Calculated properties

TaNbC (P3m1), +2.4% uniaxial strain along [1-100] by DFT (PBE) => mean transverse strain -0.629 %
InAlPAs (Pmm2) by PET-OMAD-S (machine-learned potential) => volume 24.0 Å³/atom
ScInN$_{2}$ (R$\bar{3}$m, rhombohedral) by PET-MAD-S 1.6 (machine-learned potential) => energy of formation -1.08 eV/atom
In$_{2}$AlP$_{2}$Sb (I$\bar{4}$m2, tetragonal) by DFT (PBE) => lattice constant a 4.256 Å, lattice constant c 18.03 Å, density 4.478 g/cm³, mean distance to the nearest neighbour 2.556 Å, shortest distance from Al to its first shell of neighbours 2.450 Å, longest distance from Al to its first shell of neighbours 2.450 Å
Cu$_{3}$NbSe$_{3}$S (R3m, rhombohedral), (11$\bar{2}$0) plane strained biaxially by +2%, remaining dimensions unchanged by DFT (PBE) => hole mass (harmonic mean over directions) 0.684 m_e, energy relative to the unstrained cell 4.246 meV/atom, mean in-plane stress, positive in tension 1.552 GPa
FePd (R$\bar{3}$m, rhombohedral), -2% biaxial strain parallel to (10$\bar{1}$0) by DFT (PBE) => net moment 1.63 μB/atom; vs measured: unstrained Fe0.5Pd0.5 (alloy, Fm-3m): saturation moment per atom 1.604 μB
ScAlN2 (R-3m), on the lattice of InAlN2 by DFT (PBEsol) (remark: without LO-TO splitting) => top optical phonon 626 cm-1
HgZn$_{3}$S$_{2}$Se$_{2}$ (Cm, monoclinic) by DFT (r2SCAN) => mean electron mass 0.12 m_e
rutile FeF2 (P42/mnm) by r2SCAN0 => net moment 0.00 μB/atom; vs measured: FeF2 (amorphous): saturation moment per atom 1.3 μB (film, approximate; saturated at high field, below 21 K, magnetization)
Nb$_{2}$W$_{3}$S$_{5}$Se$_{5}$ (Cm, monoclinic) by PBE+D3(BJ) => volume 19.1 Å³/atom
TaNbN$_{2}$ (Imm2, orthorhombic) by DFT (PBEsol) (remark: without LO-TO splitting) => top optical phonon 601 cm-1
ScAsSe$_{2}$Te, freestanding sheet by DFT (PBEsol) => mean distance to the nearest neighbour 2.704 Å, height between the outermost atoms 6.380 Å, lattice constant a 3.877 Å, mean distance from the As site to its 6 nearest neighbours 2.791 Å
In2AlSb3 (C222) by DFT (LDA) (remark: doubtful: it includes the strain energy of another functional's geometry) => energy relative to the I-4m2 order -2.397 meV/atom
Hf$_{3}$Nb$_{5}$N$_{8}$ (Fmm2, orthorhombic) by MACE-MPA-0 (machine-learned potential) => energy of formation -1.35 eV/atom
NbMoGa10 (R-3) by SevenNet-0 (machine-learned potential) => bulk modulus 86 GPa
NiPtCo (P3m1, trigonal) by SevenNet-0 (machine-learned potential) (remark: not the ground state) => elastic constant C44 67.85 GPa, highest zone-centre vibration of the computed cell 288.7 cm⁻¹, Poisson's ratio (Hill average) 0.360, longitudinal speed of sound in a polycrystal 5.050 km/s, transverse speed of sound in a polycrystal 2.362 km/s, elastic Debye temperature 339.1 K
1T-WS$_{2}$, at 1 gigapascals by rev-vdW-DF2 => density 7.843 g/cm³, mean distance to the nearest neighbour 2.426 Å, shortest distance from W to another atom 2.426 Å; vs measured: WS2 (P63/mmc) at ambient pressure: density 7.51 g/cm³
Ga2SeS, sheet by HSE06@PBE (remark: doubtful) => ionization energy 6.71 eV
HfZr$_{2}$VS$_{8}$ (Amm2, orthorhombic) by r2SCAN+rVV10 (remark: doubtful: it includes the strain energy of another functional's geometry) => energy of formation -1.54 eV/atom
L10 NiFe, uniaxial strain ε = +0.75% along [001] by DFT (PBE) => calculated band gap 0.00 eV
Li$_{7}$NbO$_{6}$ (R3, rhombohedral), -2% biaxial strain parallel to (0001) by DFT (PBEsol) => lattice constant a 5.410 Å, lattice constant c 14.75 Å, density 3.164 g/cm³, mean distance to the nearest neighbour 1.889 Å, shortest distance from Nb to its first shell of neighbours 1.981 Å, longest distance from Nb to its first shell of neighbours 2.021 Å
Cd$_{2}$HgZnS$_{4}$ (Cm, monoclinic) by DFT (PBEsol) => volume 21.9 Å³/atom
Ti$_{4}$Co$_{7}$Ge$_{6}$ (Im$\bar{3}$m, cubic), at 8 gigapascals by DFT (PBE) (remark: doubtful) => density of states within about 0.4 eV of the Fermi level 0.571 states/eV per atom
CdCl$_{2}$ (R$\bar{3}$m, rhombohedral) by r2SCAN+rVV10 => volume 24.7 Å³/atom; vs measured: volume 24.94 Å³/atom (diffraction)
K$_{2}$CoTiO$_{4}$ (Pmm2, orthorhombic), at 12 gigapascals by DFT (PBEsol) => calculated band gap 0.00 eV
Pa (I4/mmm) by PET-OMat-S (machine-learned potential) => volume 24.7 Å³/atom; vs measured: volume 24.94 Å³/atom (diffraction)
Tl3AsO3 (R3m) by MACE-MPA-0 (machine-learned potential) (remark: without LO-TO splitting) => top optical phonon 605 cm-1
CdZnO2 (P3m1) by PBE+D3(BJ) => volume 14.3 Å³/atom
NbWS$_{2}$Te$_{2}$ (P3m1, trigonal), +1% [1$\bar{1}$00] uniaxial strain, lateral dimensions fixed by DFT (LDA) => density of states within about 0.2 eV of the Fermi level 0.646 states/eV per atom
CrTaN$_{2}$ (P4/mmm, tetragonal), ferromagnetic (001) sheets with alternating magnetization by WC => net moment 0.00 μB/atom
cubic AlP, +2.25% biaxial strain parallel to (001) by GW (G0W0@PBEsol) => calculated band gap 2.06 eV; vs measured: unstrained AlP (F-43m): band gap 2.45 eV (300 K, indirect)
rutile VO$_{2}$ (P4$_{2}$/mnm, tetragonal) by DFT (PBE) => density of states within about 0.2 eV of the Fermi level 0.462 states/eV per atom, spin polarisation near the Fermi level 97.49 %, largest spin moment on one atom 1.175 μB